Simulation summary

With r2SCAN meta-GGA, we obtain for cubic Co1 In1 Ir1 Sc1 (F-43m, No. 216) a lattice parameter along the a axis of 6.312 Å, a D_calc of 10.85 g cm⁻³ and a mean nearest-neighbour distance of 2.733 Å.
Calculations on tetragonal Ge1 Mg1 Ni1 (P4/nmm, No. 129) (at the lattice parameters of NiAlGe) with DFT (PBEsol) yield a theoretical energy gap of 0.00 eV.
Calculations on GaAl3Sb4 (R3m) with DFT (PBEsol) yield a cell volume per atom of 29.0 Å3/atom.
With r²SCAN+rVV10, we obtain for rhombohedral I1 Li1 Mn2 O6 (R3, No. 146) a magnetization M of 0.20 μB per atom.
With HSE03, we obtain for PbGe4S2Se3 (R3m) a theoretical E_g (direct) of 0.335 eV.
With HSE06 hybrid DFT, we obtain for Au3NbSe2Te2 (Cmm2) a min. optical phonon freq. at Γ (imag. as negative) of 34.92 cm⁻¹.
Calculations on cubic Cl1 La1 Se1 (F-43m, No. 216) with DD-r²SCANH yield a theoretical energy gap of 4.65 eV.
With HSE06 hybrid DFT, we obtain for tetragonal Ga1 Na1 Te2 (I4/mcm, No. 140) a lattice parameter along the a axis of 8.230 Å, a cell parameter along the c axis of 6.846 Å, a D_calc of 4.984 g cm⁻³ and a mean nearest-neighbour distance of 2.842 Å. When it is measured, a = 8.22 Å.